DFT results

crystal & symmetry & theory & volume per atom [Å3/atom] & lab value \\
\hline
Sr6HfO8 & Fm-3m & OFR2 & 17.1 & - \\
Ti3MoSi2 & #42 & PBEsol & 14.8 & - \\
ThIn2F6 & #189 & PBEsol & 16.9 & - \\
NbZrCN & #160 & OFR2 & 11.6 & - \\
SrPt3P & #107 & HSE06 & 18.2 & - \\
SrMg3Ag2 & #191 & PET-OMat-S (machine-learned potential) & 24.7 & - \\
rock-salt scandium phosphide & #225 & PET-OMat-S (machine-learned potential) & 18.8 & volume 18.74 Å³/atom (diffraction) \\
La2GaSi2 & #127 & r2SCAN+SOC & 24.5 & - \\